First-principles data

HfRhBi (space group F-43m) by r2SCAN+rVV10 → enthalpy of formation -0.7 eV atom⁻¹
hexagonal ordered Sr₀.₅Ca₀.₅Ga₂ (space group P6/mmm, #191), (0001) slab by r2SCAN meta-GGA → work function Φ 1.7 eV
Sc2SeS (space group P-6m2), (20-21) surface by r2SCAN meta-GGA → surface formation energy 1.0 J/m^2
hexagonal TiNbB₄ (space group P6/mmm, #191) by r2SCAN meta-GGA → ρph(300 K) along the best-conducting direction (r2SCAN) 5.79 μΩ-cm, resistivity anisotropy ρ_max/ρ_min (r2SCAN) 1.06, electron-phonon resistivity at 77 K in the Ziman approximation 0.28 μΩ-cm, r2SCAN phonon-limited TCR at room temperature 0.504 % per K, electron transport lifetime τtr at room temperature (Drude model, r2SCAN) 18.0 fs, ħω_p (r²SCAN) 6.79 eV
monoclinic YNbO₄ by r2SCAN+rVV10 → shear modulus of elasticity 67 GPa, Young modulus 176 GPa
monoclinic ZnSi₂PN₅ (space group P2₁, #4), (100) slab by r2SCAN meta-GGA → ionization potential 5.3 eV
borazine (B₃N₃H₆) by the Bethe-Salpeter equation (on r2SCAN's bands) → S1 exciton binding energy (BSE) 2.335 eV, energy offset ΔE of the lowest optically bright exciton from the lowest singlet state 693 meV, energy of the first non-dark singlet exciton relative to the lowest singlet 0.000 meV, total oscillator strength per unit volume of the lowest-energy bright exciton 0.13 per nm³, oscillator strength f of the lowest-energy bright exciton, maximized over light polarization 0.4 per nm³, exciton singlet–triplet splitting 302.0 meV
monoclinic Mg₂RhSi₂ (space group C2/m, #12) by phonons alone in r2SCAN, at 300 K → r2SCAN electron mean free path at room temperature, including any spin-orbit correction 9.7 nm, phonon-limited electrical resistivity at room temperature 21.89 μΩ-cm
trigonal BaSr₂Hf₆N₉ (space group P3̄1m, #162) by r2SCAN, from the optical spectrum → free-carrier plasma energy 4.81 eV
Ba3LaO4 (space group C2/m) by r2SCAN meta-GGA → intrinsic (phonon-limited) resistivity along the easy transport direction at room temperature 30.73 μΩ-cm
rhombohedral SmFeO₃ (space group R3c, #161) by HSE06, on the structure from r2SCAN+U, of the electrons alone, at long wavelengths → Δn 0.086, RI 2.257
CaLaY2Te4 (space group P4/mmm) by r2SCAN+rVV10, from the optical spectrum → free-carrier plasma energy 4.71 eV
tetragonal Cs₂Rb₂Se (space group P4̄2m, #111) by DFT (PBEsol) → enthalpy of formation -0.6 eV atom⁻¹
CuMoO₄-III by the spin-polarised Bethe-Salpeter equation (on G0W0's levels from HSE06) → BSE energy of the first d-d exciton 1.33 eV
monoclinic HgTe₆ (space group C2, #5), temperature: 300, bands: hse06, carriers: electrons, doping: 19 by r2SCAN's bands fitted to HSE06's (with spin-orbit coupling) → electronic band gap used (HSE06 hybrid functional, spin-orbit effects included) 0.98 eV
tetragonal CuZnS₂ (space group I4̄2d, #122) by r2SCAN meta-GGA → transparency bandwidth above the lowest plasmon energy 0.17 eV, energy width of the hyperbolic regime 0.00 eV, C*ab 29, lightness in CIE L*a*b* colour space 30, a* (+ red, − green) 28, b* component in CIE L*a*b* color space -6
rhombohedral MgIn₃Sb₃Te (space group R3m, #160) by r2SCAN+rVV10 → enthalpy of formation -0.3 eV atom⁻¹
B2 MgAg, (111) slab by r2SCAN meta-GGA → surface formation energy 1.1 J/m^2
cubic Li₂PdAg (space group Fm3̄m, #225), (331) slab by r2SCAN meta-GGA → work function Φ 3.5 eV
rhombohedral PtBe₃Al₂ (space group R3m, #160) by r2SCAN meta-GGA → net magnetic moment μ 0.0 Bohr magnetons per atom
delafossite LaCuO₂ (space group R3̄m, #166) by r2SCAN+U, harmonic → lowest q = 0 optical phonon wavenumber at the r2SCAN+U level (negative for an unstable mode) 114 cm-1, highest zone-centre mode frequency from r²SCAN+U, neglecting LO–TO splitting 637 cm-1, r2SCAN+U frequency of the lowest cell-doubling zone-boundary phonon (imaginary modes listed as negative) 23 cm-1, imaginary soft-mode frequency from r2SCAN with a Hubbard U correction (most negative value, 0 if none) 0 cm-1, highest r2SCAN+U phonon frequency 701 cm-1, mean phonon wavenumber at the r²SCAN+U level 267 cm-1 [experimental value: highest zone-centre phonon = 652 cm⁻¹ (3-layer polytype, powder, Raman)]
hexagonal La₆AuIn₂ (space group P6̄2m, #189) by DFT (PBEsol) → net magnetic moment μ 0.0 Bohr magnetons per atom
trigonal Li₈Ti₃TaN₈ (space group P3̄m1, #164), (0001) slab by r2SCAN meta-GGA → work function Φ 2.7 eV
triclinic Cs₂CuVTe₃S (space group P1̄, #2) by r2SCAN meta-GGA → κ_lat along the a axis at room temperature from the phonon Boltzmann equation in r2SCAN 0.40 W m-1 K-1, lattice thermal conductivity along the b axis at room temperature (BTE, r2SCAN) 0.21 W m-1 K-1, lattice contribution to the c-axis thermal conductivity at room temperature from Boltzmann transport theory at the r2SCAN level 0.16 W m-1 K-1, Λ50 at room temperature (phonon BTE, r2SCAN) 3.3 nm, mean κ_lat at room temperature with no phonon–isotope scattering (r2SCAN phonon BTE) 0.25 W m-1 K-1, four-phonon contribution to the total scattering rate of heat-carrying phonons at room temperature (BTE, r2SCAN) 19.1 %